* WP [P-6m2]: PBE V/N 14.7 Å^3/atom [experimental value: WP (Pnma): volume = 14.39 Å³/atom (diffraction)]
* Ti4C3N [R-3m], -0.75% biaxial strain in the (0001) plane: MACE-MPA-0 (machine-learned potential) total energy per atom referenced to zero strain 2.139 meV/atom, average of the two in-plane principal stresses (tension taken as positive) -4.580 GPa
* MnCoPd3Ni3 [P-4m2], +1.5% biaxial strain in the (100) plane: PET-OMat-S (machine-learned potential) V/N 13.1 Å^3/atom
* Gd3Ag2Al7 [R-3m]: PBE+U highest spin magnetic moment among all atomic sites 7.020 Bohr magnetons
* Y2NiSi3 [P6/mmm]: PBE highest spin magnetic moment among all atomic sites 0.000 Bohr magnetons
* Co2Ge [Pnma]: r²SCAN (remark: doubtful: it includes the strain energy of another functional's geometry) ΔE_f -0.02 eV atom⁻¹
* Li9P2N [R-3m]: PBEsol hole effective mass (harmonic mean over directions) 0.930 m₀
* D03 Fe3Si: PBEsol ΔE_f -0.39 eV atom⁻¹ [experimental value: formation enthalpy = -93.8 kJ/mol (298 K)]
* TeMoO6 [P4/mbm]: r²SCAN V/N 12.8 Å^3/atom
* TiSi5C6 [P3m1]: HSE06 theoretical direct band gap 1.996 eV
* 8H-SiC, -1% uniaxial strain along [1-100]: GFN1-xTB (tight binding) total energy per atom referenced to zero strain 1.247 meV/atom, σ_uniaxial (tensile > 0) -3.541 GPa
* Pd4Co2Si3 [Amm2], spins alternating (010) planes: PW91 average DOS within approximately ±0.2 eV of the Fermi level 0.652 states/eV per atom, highest spin magnetic moment among all atomic sites 0.001 Bohr magnetons